* CdCaO2 (#166): LAK calculated band gap Eg 2.5 eV; vs expt.: Cd0.5Ca0.5O (alloy, Fm-3m): optical gap 2.83 eV
* PdMo3 (#223): r2SCAN density 10.65 g/cm3, mean nearest-neighbour (NN) spacing 2.559 Å, lattice parameter along the a axis 4.972 Å, average nearest-neighbor distance at the 14-coordinate Mo site 2.889 Å
* AuPS2 (#8), ε_[001] = +2.4%, uniaxial: PET-OMAD-S+D3(BJ) (machine-learned potential) volume per atom 20 Å^3/atom
* GaCsTe2 (#2): HSE06 me* 0.51 m₀
* Ag3Ni2Rh (#123): r2SCAN volume per atom 14 Å^3/atom
* GaNb (#63): SevenNet-0 (machine-learned potential) (remark: without LO-TO splitting) highest Γ-point phonon frequency 270 1/cm
* SnBa4SiTe8 (#6): MACE-MPA-0 (machine-learned potential) ΔHf -1.1 eV atom⁻¹
* SnPbAg2Cl6 (#146): r2SCAN maximum phonon frequency at Γ (simulation cell) 228.8 1/cm
* Mg4Sc4ZnCu (Cmmm): PET-MAD-S 1.6 (machine-learned potential) B0 51 GPa
* AlCuRhPt (#131): r2SCAN ΔHf -0.7 eV atom⁻¹
* SrPt2 (Fd-3m): HSE12s calculated band gap Eg 0.0 eV; vs expt.: band gap 0 eV (C15, a metal, no gap)
* HfSc2Mg (#123): MACE-MPA-0 (machine-learned potential) C44 56.51 GPa, ν_VRH 0.240, longitudinal wave speed cL in a polycrystal 4.415 km s⁻¹, transverse elastic wave velocity in the polycrystal 2.582 km s⁻¹, θD from the mean sound velocity 298.9 K
* MoN2 (#194), at 15 gigapascals: mBJ calculated Eg (direct) 1.389 eV
* GaAlPSb (#9): PBEsol ΔHf -0.3 eV atom⁻¹
* ordered chalcopyrite SnZnP2, ε_[001] = +1.6%, uniaxial: HSE06 frequency of the lowest Γ-point optical mode (negative values denote imaginary frequencies) 86.93 1/cm
* beta-AuTi3 (#223): r2SCAN ΔHf -0.4 eV atom⁻¹